Computed values

crystal & symmetry & system & method & remark & result & expt. \\
\hline
TiCa$_3$CAs$_2$ & P$\bar{6}$m2, #187 & - & PW91 & doubtful: it includes the strain energy of another functional's geometry & ΔE$_f$ -0.42 eV/atom & - \\
HgPt$_5$P & P4/mmm, #123 & biaxial ε$_∥$ = +3.6%, (001) plane & PBE & - & perpendicular strain ε$_⊥$ along the (001) normal -3.810 % & - \\
FeSrO$_2$ & P4/mmm, #123 & ↑↓↑↓ spin stacking of (001) planes & LDA & - & cell parameter a 3.742 angstrom; lattice parameter c 3.524 angstrom; ρ$_{calc}$ 5.905 g/cm³; average nearest-neighbor distance 2.046 angstrom & FeSrO2 (P4/mmm): a = 3.991, c = 3.475 Å (295 K, synchrotron powder X-ray diffraction) \\
FeCoPdCu & Pmmm & - & PBEsol & - & ρ$_{calc}$ 9.726 g/cm³; average nearest-neighbor distance 2.525 angstrom; cell parameter a 3.503 angstrom; lattice parameter b 3.637 angstrom; lattice parameter c 3.817 angstrom; average of the 12 shortest interatomic distances from the Cu site 2.584 angstrom & - \\
ordered In$_{0.5}$Al$_{0.5}$Sb & P$\bar{4}$m2, #115 & +4.5% shear, axes [001] and [110] & SCAN & - & computed minimum direct band gap 0.553 eV & - \\
ReW$_2$NbS$_8$ & Pmm2, #25 & biaxial ε$_∥$ = -0.8%, (010) plane & GFN1-xTB (tight binding) & doubtful: it relaxed to a cell whose proportions differ from the given one's by over 8% & computed energy band gap 0.00 eV & - \\
SnHf$_3$O$_8$ & P$\bar{4}$m2, #115 & at p = 2 GPa & r²SCAN & - & cell parameter a 3.553 angstrom; lattice parameter c 10.44 angstrom; ρ$_{calc}$ 9.857 g/cm³; average nearest-neighbor distance 2.038 angstrom; shortest Hf nearest-neighbour distance 2.034 angstrom; maximum first-shell bond length around hafnium 2.039 angstrom & - \\
GaAl5N6 & Amm2 & - & r²SCAN & - & cell parameter a 4.213 angstrom; lattice parameter b 3.298 angstrom; lattice parameter c 17.14 angstrom; ρ$_{calc}$ 4.024 g/cm³; average nearest-neighbor distance 1.897 angstrom & - \\
Al$_4$P$_2$AsSb & Pmm2, #25 & +3% strain along [001], no Poisson relaxation & GFN1-xTB (tight binding) & - & frequency of the lowest Γ-point optical mode (negative values denote imaginary frequencies) 45.20 cm-1 & - \\
Pb2SSe & C2/m & - & PBEsol & - & atomic volume 26.9 Å³ per atom & - \\
Cd & Im$\bar{3}$m, #229 & - & PET-MAD-S 1.6 (machine-learned potential) & - & energy with respect to the hexagonal close-packed structure 66.30 meV atom⁻¹ & - \\
ScBN2 & C2/m & +2.4% biaxial strain in the (001) plane, other dimensions held & LDA & - & DOS near E$_F$ (about ±0.2 eV) 0.115 states/eV per atom & - \\
AlInSc$_5$N$_7$ & Cm, #8 & -2.4% biaxial strain in (001), no Poisson relaxation & r²SCAN & - & m$_e$* 0.42 mₑ & - \\
Ga$_3$Pd$_5$ & Pbam, #55 & - & PBE & - & ρ$_{calc}$ 10.23 g/cm³; average nearest-neighbor distance 2.579 angstrom; cell parameter a 5.542 angstrom; lattice parameter b 10.74 angstrom; lattice parameter c 4.043 angstrom; average of the 12 shortest interatomic distances from the Ga site 2.807 angstrom & a = 5.42, b = 10.51, c = 4.03 Å (diffraction, on the paper's own axes) \\
BiSbSe$_3$ & - & 2D sheet, -1% equibiaxial in-plane strain & HSE06 & - & computed minimum direct band gap 1.503 eV & - \\
ordered Hf$_{0.25}$Zr$_{0.75}$O$_2$ & P1, #1 & - & PBE & - & cell parameter a 5.179 angstrom; lattice parameter b 5.231 angstrom; lattice parameter c 5.365 angstrom; ρ$_{calc}$ 6.723 g/cm³; average nearest-neighbor distance 2.091 angstrom & - \\
TiNbN$_2$ & P4/mmm, #123 & keeping the HfTiN$_2$ lattice & PW91+SOC & - & DOS near E$_F$ (about ±0.2 eV) 0.499 states/eV per atom; Fermi-surface average of v$_F$ 7.418 10⁵ m/s & - \\
YbMn2Sb2 & P-3m1 & -1% biaxial strain in the (0001) plane & SevenNet-l3i5 (machine-learned potential) & - & atomic volume 25.8 Å³ per atom & unstrained YbMn2Sb2 (P-3m1): volume 26.35 Å³/atom (diffraction) \\
Al$_5$InN$_5$As & P3m1, #156 & keeping the GaAl$_5$N$_5$As lattice & LDA & - & DOS near E$_F$ (about ±0.4 eV) 0.142 states/eV per atom & - \\
NbBa$_2$LaO$_6$ & P4/mmm, #123 & - & PBE & - & ΔE$_f$ -2.83 eV/atom & - \\
CoMnB2 & Amm2 & - & PBE & - & ΔE$_f$ -0.40 eV/atom & - \\
simple cubic Sn & - & - & CHGNet 0.3.0 (machine-learned potential) & - & atomic volume 31.2 Å³ per atom & Sn (I41/amd): volume 27.06 Å³/atom (298 K, diffraction) \\
AgMo & Cmmm, #65 & biaxial ε$_∥$ = -2.4%, (100) plane & PBE & - & DOS near E$_F$ (about ±0.2 eV) 0.710 states/eV per atom; Fermi-surface average of v$_F$ 5.639 10⁵ m/s; mean in-plane stress (negative in compression) -0.845 GPa & - \\
Ni$_3$PtGeSi$_3$ & Pm, #6 & biaxial ε$_∥$ = +2.4%, (001) plane & PBE & - & atomic volume 13.7 Å³ per atom & - \\
Cu3Al5 & Pmm2 & - & EAM (force field) & - & atomic volume 13.5 Å³ per atom & - \\
delafossite InCuO$_2$ & - & biaxial ε$_∥$ = +1.5%, (0001) plane & PBE & - & cell parameter a 3.410 angstrom; lattice parameter c 17.31 angstrom; ρ$_{calc}$ 6.013 g/cm³; average nearest-neighbor distance 1.939 angstrom; shortest O nearest-neighbour distance 1.843 angstrom; maximum first-shell bond length around oxygen 1.843 angstrom & unstrained InCuO2 (delafossite, R-3m): a = 3.292, c = 17.388 Å \\
CaPbF4 & R-3m & - & WC & without LO-TO splitting & highest-frequency Γ mode without LO–TO splitting 331 cm-1 & - \\
bcc Fe & Im-3m & - & PBE & - & magnetic moment 2.07 μ_B/atom & saturation moment per atom 2.22 μB (ground state) \\
CrNbSe4 & - & sheet & HSE06 & doubtful: the run may have ended in a false, metastable or unconverged electronic or spin state & maximum local spin moment 3.005 μ_B & - \\
In2GaAlO6 & R3 & +2% uniaxial strain along [0001] & PBE & - & total energy per atom referenced to zero strain 2.533 meV atom⁻¹; stress along the uniaxial loading direction (positive for tension) 3.983 GPa & - \\
TiCoF$_6$ & P4/mmm, #123 & ordered P4/mmm structure with 67% unlike-atom pairs & PBEsol & - & ρ$_{calc}$ 3.165 g/cm³; average nearest-neighbor distance 1.875 angstrom & - \\
Ti4Ru5Ni & P4/mmm & - & PBEsol & doubtful & maximum local spin moment 0.602 μ_B & - \\